Simulation summary

formula	symmetry	theory	remark	result	observed
Ag2 Ge1 K2 S4	No. 70	HSE06	-	calculated direct band gap 2.80 eV	-
Lu₂CdS₄ thiospinel	-	HSE06	-	calculated direct band gap 2.14 eV; calculated band gap with SOC 2.09 eV	band gap 2.5 eV (powder, 300 K, optical)
Ag1 Al1 Se1 Te1	No. 24	r2SCAN+rVV10	-	calculated direct band gap 1.59 eV	-
Bi1 O3 Tl1	No. 148	HSE06	-	calculated direct band gap 2.18 eV	-
In₂Ge₂O₇ (indium digermanate)	No. 14	HSE06	-	calculated direct band gap 3.79 eV	In2Ge2O7 (C2/m): band gap 4.43 eV
C₆H₆ON₂S₂	No. 14	HSE06	-	calculated direct band gap 3.14 eV	-
AgHgS	P21/c	HSE06	-	calculated direct band gap 1.83 eV	-
Cl1 Gd1 O3 Se1	No. 62	HSE06	-	calculated direct band gap 6.10 eV; calculated band gap with SOC 5.87 eV	-
Sr₂GaTaO₆ (strontium gallium tantalate)	No. 127	HSE06	-	calculated direct band gap 3.18 eV; calculated band gap with SOC 3.17 eV; crystal density 7.05 g/cm^3; ΔE vs. competing phases 26 meV/atom	-
Ba2CoO4	P21/c	r2SCAN	-	calculated direct band gap 1.36 eV	-
BiTa7O19	P-6c2	HSE06	-	calculated direct band gap 4.52 eV; calculated band gap with SOC 4.06 eV	-
Br5 Cs3 Pd1	No. 127	HSE06	-	calculated direct band gap 2.94 eV	-
Mg1 Na2 O4 Si1	No. 7	HSE06	-	calculated direct band gap 5.75 eV	-
Ag2 Be1 Se4 Si1	No. 82	HSE06	-	calculated direct band gap 2.45 eV; calculated band gap with SOC 2.40 eV	-
Ca1 Hf4 O12 Sr3	No. 6	HSE06	-	calculated direct band gap 5.91 eV; calculated band gap with SOC 5.81 eV	-
zinc-blende gallium monoarsenide	-	HSE06	-	calculated direct band gap 1.34 eV	band gap 1.43 eV (bulk)
beta-LiErO₂	-	HSE06	4f levels left out	calculated direct band gap 5.81 eV; calculated band gap with SOC 5.78 eV	-
Cu2 S1 Se2 Si1	No. 36	r2SCANh	-	calculated direct band gap 2.08 eV; calculated band gap with SOC 1.84 eV; crystal density 4.90 g/cm^3; ΔE vs. competing phases 23 meV/atom	-
Bi16 O40 S7 Si1	No. 1	HSE06	-	calculated direct band gap 3.71 eV; calculated band gap with SOC 3.01 eV; crystal density 7.51 g/cm^3; ΔE vs. competing phases 83 meV/atom	-
Au2 O8 Sr5	No. 139	HSE06	-	calculated direct band gap 2.99 eV	-
cubic perovskite strontium zirconium trioxide	-	HSE06	-	calculated direct band gap 5.27 eV	-
In1 O3 Si1	No. 162	HSE06	-	calculated direct band gap 4.35 eV	-
AgC₆N₅H₄	No. 2	HSE06	-	calculated direct band gap 4.07 eV; calculated band gap with SOC 3.99 eV	-
Ca6MoO8	Fm-3m	HSE06	-	calculated direct band gap 1.87 eV; calculated band gap with SOC 1.79 eV	-
Ag2 Cd1 Ge1 Te4	No. 82	HSE06+D3	-	calculated direct band gap 0.96 eV; crystal density 6.17 g/cm^3; ΔE vs. competing phases 27 meV/atom	-
AgMg2F5	Cmcm	HSE06	-	calculated direct band gap 4.28 eV	-
BaSrTi₂O₆ (BST 50/50)	No. 107	HSE06	-	calculated direct band gap 3.38 eV; calculated band gap with SOC 3.38 eV; crystal density 5.59 g/cm^3; ΔE vs. competing phases 9 meV/atom	BaSrTi2O6 (alloy, Pm-3m): smallest direct gap 3.96 eV (film, optical transmittance), band gap 3.46 eV (film, optical absorption edge)
6H-strontium manganese trioxide	-	r2SCAN	-	calculated direct band gap 2.00 eV	SrMnO3 (4H hexagonal perovskite, P63/mmc): band gap 2.5 eV (film, UV-Vis transmission)
Cd1 Mg1 P4 Sn2	No. 82	HSE06	-	calculated direct band gap 1.72 eV	-
MgHg2Se3	Cc	HSE06	-	calculated direct band gap 1.05 eV; calculated band gap with SOC 0.93 eV	-
F1 Mo1 O4 Tm1	No. 14	HSE06	4f levels left out	calculated direct band gap 5.51 eV	-
NaF (sodium fluoride)	No. 216	HSE06	-	calculated direct band gap 7.66 eV	NaF (Fm-3m): band gap 12.0 eV (298 K, approximate value)